Computed values

Task: estimate the LDA result for TiZrGe2Se8 (No. 71).
Answer: density of states within about 0.4 eV of the Fermi level 0.473 states/eV per atom

Q: What does PET-OMat-S (machine-learned potential) give for PdFeMn (No. 8) (remark: doubtful)?
A: The bulk modulus is 115 GPa.

Task: estimate the PBEsol result for Hf5C5O2 (C2/m) (on the lattice of Hf5N5O2).
Answer: mean distance to the nearest neighbour 1.916 Å and mean distance from the C site to its first shell of neighbours 2.118 Å

Task: estimate the r²SCAN result for ordered Ta0.5Nb0.5C (No. 12) (remark: doubtful: it includes the strain energy of another functional's geometry).
Answer: formation energy -0.7 eV per atom

Q: What does LDA give for germanium(II) selenide (No. 194)?
A: The volume is 22 Å³ per atom.
When GeSe (Pnma) is measured, the volume is 22.57 Å³/atom (diffraction).

Q: What does PBEsol give for Ag3Cu3Sn2 (Pm) (-2% biaxial strain in the (001) plane)?
A: The density of states within about 0.2 eV of the Fermi level is 0.251 states/eV per atom, the energy relative to the unstrained cell is 5.000 meV/atom and the mean in-plane stress, positive in tension is -2.383 GPa.

Q: What does PBEsol give for ordered Cd0.2Zn0.8S (No. 160) ((10-10) in-plane biaxial strain of +2.4%, no out-of-plane cell relaxation)?
A: The theoretical smallest direct gap is 1.311 eV.
When Cd0.2Zn0.8S (alloy, F-43m) is measured, the band gap is 3.25 eV (film, 190 nm, optical absorption).

Q: What does PBEsol give for CuBS2 (I-42d)?
A: The lowest optical phonon at the zone centre (negative if imaginary) is 100.0 cm⁻¹, the mean electronic relative permittivity is 8.553 and the long-wavelength refractive index (mean over directions) is 2.925.

Q: What does SevenNet-0+D3(BJ) (machine-learned potential) give for Al2AsSb (Pmm2)?
A: The formation energy is -0.3 eV per atom.

Q: What does PW91 give for ordered Ta0.25Nb0.75 (No. 225)?
A: The density of states within about 0.2 eV of the Fermi level is 1.469 states/eV per atom and the mean Fermi velocity is 5.314 10⁵ m/s.

Q: What does PET-OMat-S (machine-learned potential) give for Cu2AlInTe4 (I-4) (remark: without LO-TO splitting)?
A: The highest zone-center phonon frequency is 286 cm⁻¹.

Q: What does PBE give for Co2FeSi (Fm-3m)?
A: The volume is 11 Å³ per atom.